Formula	Space group	System	Functional	Remark	Workfunction [eV]	measured
YPtCd (1 1 0)	I4mm	7.8-Å-thick slab	DFT (PBEsol)	-	3.9	-
tetrataenite (NiFe)	-	(1 0 1) face, 4.1-Å-thick slab	DFT (r2SCAN)	-	4.8	-
HfZr2TaS8	-	atomically thin sheet	DFT (r2SCAN)	-	5.3	-
CeRh2P2 (1 0 0)	P4/nmm	6.2-Å-thick slab	WC	-	4.0	-
TaNbN2 (11-20)	P-6m2	7.4-Å-thick slab	DFT (PBEsol)	-	4.1	-
NbWMoS6	Cm	sheet, 1 layer	PBE+D3(BJ)	-	5.8	-
Co	-	(110)-oriented film, approximately 8 Å thick, with Ni on the outermost Co sites	DFT (r2SCAN)	-	4.5	-
WAs2 (1 0 0)	C2/m	15.8-Å-thick slab	DFT (PBEsol)	-	4.6	-
ScInSe3	P3m1	atomically thin sheet, 2-layer-thick film	DFT (LDA)	doubtful	4.0	-
B2 NiAl (1 1 0)	-	16.2-Å-thick slab	DFT (r2SCAN)	-	4.8	work function 4.8 eV (single crystal, (110) face)
TaC	-	(001) film, about 9 Å thick, with Ti for the outermost Ta	DFT (PBEsol)	-	4.1	-
Ta (0 0 1)	Im-3m	9.8-Å-thick slab	DFT (PBE)	-	3.8	work function 4.15 eV (single crystal, (001) face)
TiAuAg2 (1 1 0)	P4/mmm	7.1-Å-thick slab	DFT (PBE)	-	4.3	-
4H-Ag (0001)	-	4.7-Å-thick slab	DFT (r2SCAN)	doubtful	4.6	Ag (phase not stated): work function 4.3 eV (vacuum work function)
YF	-	atomically thin sheet	hybrid DFT (HSE06)	doubtful: this k-mesh is coarse for a metal	2.9	-
PtNiGe2 (0 1 0)	P2_1/c	8.9-Å-thick slab	DFT (PBEsol)	-	4.8	-
TiSnW2S4Se4	-	atomically thin sheet	DFT (PBE)	-	5.6	-
NbReSi (10-10)	P-62m	5.9-Å-thick slab	DFT (PBEsol)	-	4.5	-
C	-	point defect B_C in a sheet, 12.5% B substitution	hybrid DFT (HSE06)	-	5.6	-
Sr2CuO3	Immm	(001) surface, 6.3 Å film	DFT (PBE)	-	2.0	-
Nb3Br8	R-3m	atomically thin sheet, 3-layer-thick film	DFT (LDA)	-	4.7	-
Ta2AsP (11-20)	P-6m2	10.0-Å-thick slab	r²SCAN+SOC	-	4.2	-
D022 TaAl3	I4/mmm	(100) surface, 3.9 Å film	DFT (PBE)	-	4.3	TaAl3 (phase not stated): work function 3 eV (1500 K, approximate)
tetragonal Fe2B	I4/mcm	(101) surface, 6.4 Å film	DFT (PBE)	-	3.9	Fe2B (I4/mcm): work function 3.3 eV
body-centered cubic W (1 1 1)	-	3.6-Å-thick slab	DFT (PBE)	-	4.2	work function 4.39 eV (single crystal, (111) face, Smith data set)
Ni3Al4 (0 0 1)	C2/m	4.6-Å-thick slab	DFT (PBEsol)	-	4.5	-
CoAl (11-20)	R-3m	5.4-Å-thick slab	DFT (PBEsol)	-	4.2	-
OsRuB4 (1 1 0)	Pmm2	4.9-Å-thick slab	DFT (r2SCAN)	-	5.4	-
C49-TiSi2 (0 0 1)	-	3.5-Å-thick slab	DFT (r2SCAN)	-	4.4	TiSi2 (Fddd): work function 3.95 eV
NiPS3	-	atomically thin sheet	DFT (PBEsol)	doubtful	4.9	-
LiAl	-	(110) film, about 11 Å thick	DFT (PBEsol)	-	4.0	-
TaGeC2	P63mc	(10-10) surface, 14.1 Å film	DFT (PBE)	-	4.5	-